Br₆Cs₂Th in P-3m1 / r2SCAN+D4 / relative permittivity εr (electronic contribution, averaged over directions): 3.074 / mean long-wavelength refractive index: 1.753 / linear birefringence (e-ray index minus o-ray index): -0.027
GaS in Pnnm / PET-OMAD-S (machine-learned potential) / formation enthalpy: -0.60 eV per atom; vs measured: GaS (P63/mmc): formation enthalpy -210 kJ/mol (298 K, thermochemical tables)
O₂SSbY in P3m1 / DFT (LDA) / calculated bandgap: 1.83 eV
Pt2Si in I4/mmm, +1.8% shear strain between [110] and [001] / MGGAC / calculated bandgap: 0.00 eV
MgSrZn₃ in I-4m2 / rSCAN (remark: doubtful: it includes the strain energy of another functional's geometry) / formation enthalpy: -0.19 eV per atom
L10 NiFe in P4/mmm, +3% uniaxial strain along [100], other dimensions held / DFT-r2SCAN / DOS within ~0.2 eV of EF: 0.679 states/eV per atom / average band velocity magnitude at EF: 4.494 10⁵ m/s / spin polarisation of the electronic states near the Fermi level: -58.82 % / maximum site-projected spin moment: 3.009 μ_B; vs measured: unstrained Fe0.5Ni0.5 (alloy, Fm-3m): ordered moment 2.6 μB (for Fe, neutron diffraction and magnetometry)
Mg8Ir2MnCu in P422 / LDA+SOC (remark: not the ground state) / total magnetic moment per atom: 0.34 Bohr magnetons per atom
OsSb2 in Pnnm / DFT-r2SCAN / average volume per atom: 21.7 Å³ per atom; vs measured: volume 20.95 Å³/atom (diffraction)
HgO₆Pb₂Zn in R3 / DFT-PBEsol / calculated bandgap: 0.00 eV
Ba₂Cl₂HgO₂ in C2/m, fixed Sr₂HgO₂Cl₂ cell / GW (G0W0@PBE) / calculated bandgap: 5.52 eV
CoScZn in Imma / DFT-HSE06 / formation enthalpy: -0.06 eV per atom
Ca2Pd3Au in R-3m / DFT-PBEsol / lowest zone-centre optic mode frequency (negative when imaginary): 57.18 1/cm / e-ph resistivity at room temperature (I ∥ ab): 15.37 μΩ·cm / e-ph resistivity at room temperature (I ∥ c): 10.22 μΩ·cm / electron-phonon coupling parameter: 0.190 / electronic mean free path at room temperature: 12.52 nm